At the AM05 level, the point defect Tiᵢ[0] in Ti₂Se₃ [P2₁/m] (30-atom cell, Se-rich) (remark: doubtful: it includes the strain energy of another functional's geometry) shows a formation energy of 2.07 eV. According to TM, Ag substituting for Au (site 1 of 2) in AuIn2 [P31m] (1 in 9) has a density of states within about 0.4 eV of the Fermi level of 0.414 states/eV per atom. According to rVV10, an isolated sheet of FGT (Fe₃GeTe₂) [P6₃/mmc] (2 layers) has a density of states within about 0.2 eV of the Fermi level of 0.692 states/eV per atom, a spin polarisation near the Fermi level of 0.61 % and a largest spin moment on one atom of 2.499 μB. At the DFT-LDA level, Tl₂ZrBr₆ [C2/m] shows a theoretical widest gap near the Fermi level of 2.393 eV and a theoretical gap between filled and empty levels of 2.393 eV. At the r2SCAN meta-GGA level, TiV₄Mo [Cmmm] shows a density of 6.780 g/cm³, a mean distance to the nearest neighbour of 2.558 Å, a lattice constant a of 4.289 Å, a lattice constant b of 12.98 Å, a lattice constant c of 3.057 Å and a mean distance from V to its 8 nearest neighbours of 2.629 Å. At the DFT (PBEsol) level, MgLa₂SiO₆ [I4/m] shows a hole mass (harmonic mean over directions) of 1.429 m_e. According to PBEsol+DMFT, the point defect Pt_Ni (next to 4 Co and 4 Ni) in Y₂Co₅Ni₅ [Pmmm] (1 in 10) has a largest lasting moment of a d shell in the paramagnet of 0.870 μB and a largest instantaneous moment of a d shell of 1.627 μB. According to rMS-RPBEl, MgPdAuZn [F-43m] has a density of states within about 0.2 eV of the Fermi level of 0.310 states/eV per atom and a mean Fermi velocity of 11.23 10⁵ m/s. According to DFT (PBEsol), ZrAuIn [P6₃/mmc] has a volume of 20.0 Å³ per atom. According to r2SCAN meta-GGA, the point defect Hf_Y in B2 YIn [Pm-3m] (1 in 16) has a lattice constant a of 3.738 Å, a mean distance from the doped site to its 8 nearest neighbours of 3.172 Å and a change in volume per atom of -1.296 %. At the r²SCAN+rVV10 level, the (0001) surface of Ti3AsSe3 [P63/m] (8.8 Å film) shows a density of states within about 0.2 eV of the Fermi level of 1.032 states/eV per atom. At the r2SCAN meta-GGA level, Y₂Au₂Zn₂Hg [C2/m] shows a density of 10.48 g/cm³, a mean distance to the nearest neighbour of 2.691 Å, a lattice constant a of 9.877 Å, a lattice constant b of 4.580 Å, a lattice constant c of 6.590 Å and a β of the conventional cell of 106.2 °. At the HSE06 hybrid DFT level, LuPd₂Au₂ [C2/m] shows a density of states within about 0.4 eV of the Fermi level of 0.346 states/eV per atom. At the DFT (PBEsol) level, the point defect V_Ga[0] (site 3 of 4) in Y₂AgGa₉ [P4/mmm] (24-atom cell) shows a density of states within about 0.4 eV of the Fermi level of 0.339 states/eV per atom. According to HISS, the point defect Se_Ga[0] (next to 1 Ga, 1 S and 2 Se) in a sheet of ordered GaSe₀.₅S₀.₅ (32-atom cell) (remark: doubtful) has a theoretical widest gap near the Fermi level of 1.411 eV. According to r²SCAN+D3(BJ), the point defect As_Se (site 1 of 2) in 3R-indium monoselenide (1 in 14) has a theoretical widest gap near the Fermi level of 0.536 eV and a theoretical gap between filled and empty levels of 0.000 eV. Measurements on undoped InSe (R3m) find a band gap of 1.26 eV (300 K, Photoluminescence).